ordered Mg0.5Zn0.5F2 in I41/amd, no. 141, at 2.5 GPa by DFT-PBE -> theoretical E_gap 4.46 eV
hafnium silicate in F-43m, no. 216 by GW (G0W0 from PBE) -> theoretical E_gap 7.08 eV [experiment: HfSiO4 (amorphous): band gap = 6.0 eV]
LiNbO3-type lithium tantalate, +1.2% biaxial strain in the (11-20) plane by HSE06@PBE -> theoretical E_gap 5.63 eV [experiment: unstrained LiTaO3 (R3c): band gap = 4.71 eV (UV absorption edge)]
ordered SnS1.5Se0.5 in Cm, no. 8, at 3 GPa by HSE06@PBE -> theoretical E_gap 1.32 eV